{"compound": "orthorhombic In4CdRh6Mn", "space_group": "Cmmm", "method": "PET-OMat-S (machine-learned potential)", "K_0 [GPa]": 146}
{"compound": "tetragonal ZrYGe", "space_group": "P4/nmm", "system": "(100) surface plane, t_film = 4.1 Å", "method": "r²SCAN+SOC", "D(E) averaged from about 0.2 eV below to about 0.2 eV above E_F [states/eV per atom]": 1.645}
{"compound": "tetragonal BiSnCu2Au2", "space_group": "I4mm", "system": "Ag_Au center (next to 1 Au, 4 Bi, 4 Cu and 1 Sn), substitution level 1/10", "method": "DFT (LDA)", "D(E) averaged from about 0.4 eV below to about 0.4 eV above E_F [states/eV per atom]": 0.350}
{"compound": "rhombohedral Ru2La3", "space_group": "R-3c", "system": "Va_La^0 center, supercell size: 30 atoms, chemical potential limit: La-rich", "method": "DFT-PBEsol", "formation enthalpy [eV]": 2.3}
{"compound": "ScTiIr", "space_group": "P31m", "system": "Hf substituting for Ti, 1 in 9", "method": "DFT-r2SCAN", "D(E) averaged from about 0.4 eV below to about 0.4 eV above E_F [states/eV per atom]": 0.972}
{"compound": "HoCrO4", "space_group": "I41/amd", "system": "(100) surface, 10.7 Å film", "method": "DFT-PBEsol", "remark": "doubtful", "average nearest-neighbour interatomic distance [angstrom]": 1.770, "extent of the slab's atomic coordinates along the surface normal [angstrom]": 9.651, "shortest interatomic distance [angstrom]": 1.634}
{"compound": "tetragonal CuPt5Mg2", "space_group": "I4/mmm", "method": "DFT (LDA)", "D(E) averaged from about 0.4 eV below to about 0.4 eV above E_F [states/eV per atom]": 0.606}
{"compound": "monoclinic Sn2Ga3Au8", "space_group": "C2/m", "method": "BEEF-vdW", "remark": "doubtful: it includes the strain energy of another functional's geometry", "formation energy from the elements [eV atom⁻¹]": 0.0}
{"compound": "cubic VMg2O4", "space_group": "Fd-3m", "system": "Si_Mg center, substitution level 1/8", "method": "DFT-HSE06", "substitution energy E_sub [eV]": 0.2}
{"compound": "ZrCoGe", "space_group": "P4/nmm", "system": "(100) surface, 3.8 Å film", "method": "DFT-r2SCAN", "surface energy per unit area [J/m2]": 2.1}
{"compound": "tetragonal Cu3CoSc4", "space_group": "P4/mmm", "system": "(110) surface plane, t_film = 4.5 Å", "method": "DFT-HSE06", "theoretical band gap E_g [eV]": 0.0}
{"compound": "rhombohedral ordered GaP0.75Sb0.25", "space_group": "R3m", "system": "Ga_P^0 center (site 2 of 3), 32 atoms/cell", "method": "DFT-PBEsol", "remark": "doubtful", "total spin magnetic moment of the cell [μ_B]": 0.145, "largest single-site spin moment (m_max) [μ_B]": 0.027}
{"compound": "trigonal Rh2SrO6", "space_group": "P-31m", "system": "Sr_i^0 center, 27 atoms/cell", "method": "DFT-HSE06", "D(E) averaged from about 0.4 eV below to about 0.4 eV above E_F [states/eV per atom]": 0.083, "spin polarization P close to the Fermi level [%]": -98.93, "total spin magnetic moment of the cell [μ_B]": 10, "largest single-site spin moment (m_max) [μ_B]": 0.884}
{"compound": "Al2Co2Ti", "system": "(100) surface slab, approximately 11 Å thick", "method": "DFT-PBEsol", "D(E) averaged from about 0.2 eV below to about 0.2 eV above E_F [states/eV per atom]": 0.881, "spin polarization P close to the Fermi level [%]": -6.50, "largest single-site spin moment (m_max) [μ_B]": 1.274}
{"compound": "rhombohedral CdCN2", "space_group": "R-3m", "system": "(11-20) surface plane, t_film = 8.8 Å", "method": "DFT-PBEsol", "E_vac − E_VBM [eV]": 5.0}
{"compound": "orthorhombic Al5GaCo6", "space_group": "Cmmm", "system": "Va_Co^0 center (next to 6 Al and 2 Ga), pure-element reservoirs, 36-atom supercell", "method": "r²SCAN-L", "remark": "doubtful: it includes the strain energy of another functional's geometry", "formation enthalpy [eV]": 0.9}
{"compound": "tetragonal PdNi5TiSc", "space_group": "P4/mmm", "method": "DFT-r2SCAN", "average volume per atom [Å³/atom]": 12}
{"compound": "cubic Hf3SiO8", "space_group": "P-43m", "system": "Ge_Si center, substitution level 1/4", "method": "DFT-HSE06", "theoretical widest DOS gap near the Fermi level E_F [eV]": 6.033, "theoretical HOMO-LUMO gap [eV]": 6.033}
{"compound": "YScTa2Ir4Sb4", "space_group": "Pm", "method": "DFT-HSE06", "avg. distance from Sb to its 4 NNs [angstrom]": 2.725}
{"compound": "monoclinic HfSSe", "space_group": "P21/m", "system": "nanosheet, 1-layer", "method": "MGGAC", "electron affinity [eV]": 5.1}
{"compound": "RuW4Ta5", "system": "(110) surface slab, around 9 angstroms thick, outermost ruthenium swapped out for nickel", "method": "HSEsol", "theoretical band gap E_g [eV]": 0.0}
{"compound": "monoclinic ordered CoSi0.75Ge0.25", "space_group": "Cm", "method": "DFT-r2SCAN", "volumetric mass density [g/cm3]": 6.835, "average nearest-neighbour interatomic distance [angstrom]": 2.309, "a-axis lattice constant [angstrom]": 11.18, "lattice parameter b [angstrom]": 3.615, "c [angstrom]": 4.803, "cell angle beta (conventional cell) [°]": 100.5}
{"compound": "cubic ZrS2", "space_group": "Fd-3m", "system": "(001) surface plane, t_film = 10.3 Å", "method": "DFT (LDA)", "E_vac − E_VBM [eV]": 6.1, "observed": "ZrS2 (P-3m1): ionisation energy = 6.9 eV (single crystal, (001) face, photoemission threshold)"}
{"compound": "orthorhombic WNb", "space_group": "Cmmm", "method": "SevenNet-0 (machine-learned potential)", "average volume per atom [Å³/atom]": 17}